Computed values

| Crystal | Symmetry | Case | Method | Remark | Result | measured |
|---|---|---|---|---|---|---|
| 3R-CaSi2 | R-3m | +1.2% uniaxial strain along [1-100] | GGA-PBEsol | - | unit-cell parameter c 15.64 Å; ρ_calc 2.419 g/cc; average nearest-neighbour interatomic distance 2.626 Å; smallest first-neighbour distance of silicon 2.408 Å; d_max from Si to its first coordination shell 2.418 Å; mean strain normal to the load axis -0.264 % | unstrained CaSi2 (3-layer polytype, R-3m): a = 3.825, c = 15.882 Å (powder X-ray diffraction); unstrained CaSi2 (C12, R-3m): density = 2.5 g/cm³ |
| NaTaN2 | R-3m | -1.6% biaxial strain in the (11-20) plane | r²SCAN | - | unit-cell parameter c 16.61 Å; ρ_calc 8.322 g/cc; average nearest-neighbour interatomic distance 2.175 Å; smallest first-neighbour distance of nitrogen 2.087 Å; d_max from N to its first coordination shell 2.106 Å; relative change in the (11-20) interplanar spacing 0.489 % | unstrained NaTaN2 (R-3m): a = 3.139, c = 16.925 Å |
| SnGeO4 | I-4m2 | -1.5% biaxial strain in the (100) plane | GGA-PBEsol | - | unit-cell parameter c 9.559 Å; ρ_calc 5.927 g/cc; average nearest-neighbour interatomic distance 1.911 Å; smallest first-neighbour distance of germanium 1.848 Å; d_max from Ge to its first coordination shell 1.983 Å; relative change in the (100) interplanar spacing 1.057 % | - |
| KO3Br | R3m | +1.2% biaxial strain in the (0001) plane | r²SCAN | doubtful | unit-cell parameter c 8.082 Å | unstrained KO3Br (R3m): a = 6.014, c = 8.156 Å |
| CaAgTeF | P4/nmm | - | GGA-PBEsol | doubtful | unit-cell parameter c 9.488 Å | - |
| graphite (C) | P6_3/mmc | -4.5% uniaxial strain along [11-20] | rev-vdW-DF2 | - | unit-cell parameter c 6.575 Å; ρ_calc 2.387 g/cc; average nearest-neighbour interatomic distance 1.387 Å; smallest first-neighbour distance of carbon 1.387 Å; d_max from C to its first coordination shell 1.424 Å; mean strain normal to the load axis 0.257 % | unstrained C (hexagonal diamond (lonsdaleite, 2H), P63/mmc): density = 3.52 g/cm³ (theoretical density from lattice constants); unstrained C (hexagonal graphite, P63/mmc): a = 2.461, c = 6.709 Å (293 K, average of several determinations, X-ray diffraction) |
| hexagonal Li3P | - | -2% biaxial strain in the (0001) plane | GGA-PBEsol | doubtful | unit-cell parameter c 7.517 Å; average nearest-neighbour interatomic distance 2.429 Å; d_max from P to its first coordination shell 2.681 Å | unstrained Li3P (Na3As type, P63/mmc): a = 4.26, c = 7.58 Å |
| wurtzite SiC | - | +3% biaxial strain in the (10-10) plane | GGA-PBEsol | - | unit-cell parameter c 5.198 Å; ρ_calc 3.064 g/cc; average nearest-neighbour interatomic distance 1.894 Å; smallest first-neighbour distance of silicon 1.894 Å; d_max from Si to its first coordination shell 1.946 Å; relative change in the (10-10) interplanar spacing -0.906 % | unstrained SiC (2H wurtzite, P63mc): density = 3.2 g/cm³ (single crystal, X-ray density, X-ray diffraction); unstrained SiC (2H, P63mc): a = 3.076, c = 5.058 Å |
| cristobalite-type BPO4 | I-4 | +3% biaxial strain in the (100) plane | r²SCAN | - | unit-cell parameter c 6.861 Å; ρ_calc 2.623 g/cc; average nearest-neighbour interatomic distance 1.480 Å; relative change in the (100) interplanar spacing -0.061 % | unstrained BPO4 (high-cristobalite type, I-4): c = 6.636 Å, density = 2.802 g/cm³ (X-ray density) |
| rhombohedral Sb | R-3m | -1% biaxial strain in the (10-10) plane | GGA-PBEsol | - | unit-cell parameter c 10.96 Å; ρ_calc 6.862 g/cc; average nearest-neighbour interatomic distance 2.916 Å; smallest first-neighbour distance of antimony 2.916 Å; d_max from Sb to its first coordination shell 3.280 Å; relative change in the (10-10) interplanar spacing 0.853 % | unstrained Sb (R-3m): a = 4.308, c = 11.274 Å, density = 6691 kg/m³ (293 K) |
| GaAl3N4 | I-42m | -4.5% biaxial strain in the (100) plane | GGA-PBEsol | - | unit-cell parameter c 8.414 Å; ρ_calc 4.210 g/cc; average nearest-neighbour interatomic distance 1.872 Å; smallest first-neighbour distance of nitrogen 1.864 Å; d_max from N to its first coordination shell 1.926 Å; relative change in the (100) interplanar spacing 4.488 % | - |
| MgSnO2 | R3m | - | r²SCAN | doubtful | unit-cell parameter c 19.57 Å | - |